Calculated properties

Q: What does band alignment in G0W0 (on r2SCAN's bands) give for tetragonal BaSrBe4N4(001) [I4/mcm]?
A: The ionisation energy by G0W0 is 2.31 eV and the electron affinity by G0W0 at the most stable face is -0.33 eV.

Q: What does HSE06+D3 give for rhombohedral Ca3Cd2O4(OH)F [R-3m]?
A: The magnetic moment is 0.0 μB per atom.

Task: estimate the r2SCAN, against HSE06's band edges result for H_i in monoclinic PdHf2S4 [C2/m].
Answer: defect's donor level, below the conduction-band bottom 0.06 eV, defect's acceptor level, above the valence-band top 1.08 eV, defect's deepest level, from the nearer band edge 0.06 eV and formation energy of interstitial H⁺ at the valence-band top 0.71 eV

Task: estimate the r2SCAN+U result for triclinic Na15W4O20 [P-1].
Answer: bulk modulus 62 GPa

Q: What does r2SCAN+rVV10 give for orthorhombic Ra2CdO3 [Cmc21]?
A: The formation energy is -2.2 eV per atom.

Task: estimate the r2SCANh result for trigonal MgV2O6 [P-3].
Answer: volume 10 Å³ per atom
Experiment gives MgV2O6 (C2/m) a volume of 11.28 Å³/atom (diffraction).

Q: What does PBEsol against the same mixture relaxed again give for tetragonal La5Ag2Sb [I4/mcm] (compare: mixture)?
A: The energy in PBEsol above the mixture of its competing phases is 32 meV per atom.

Q: What does DFT-PBEsol give for rhombohedral Hg3Ti6N4 [R-3m]?
A: The shear modulus is 90 GPa and the Young's modulus is 228 GPa.

Q: What does DFT-r2SCAN give for the (100) surface of Ga2S3 [Imm2]?
A: The surface energy is 0.4 J/m².

Q: What does DFT-r2SCAN give for the (10-10) surface of Zr2CO [P63mc]?
A: The surface energy is 2.1 J/m².

Task: estimate the r2SCAN+rVV10 result for monoclinic HgScInSnS6 [P2/c].
Answer: volume 23 Å³ per atom

Task: estimate the DFT-r2SCAN result for hexagonal ScFe4B [P6/mmm].
Answer: bulk modulus 162 GPa